[r2SCAN+rVV10] C2H12N6O6S2Zn (space group Fdd2, no. 43): volume per atom = 10.4 Å³ per atom [experimental value: volume = 10.60 Å³/atom (293 K, diffraction)]
[r2SCAN] ZnNi4Sc3 (space group R-3m, no. 166): volume per atom = 14.5 Å³ per atom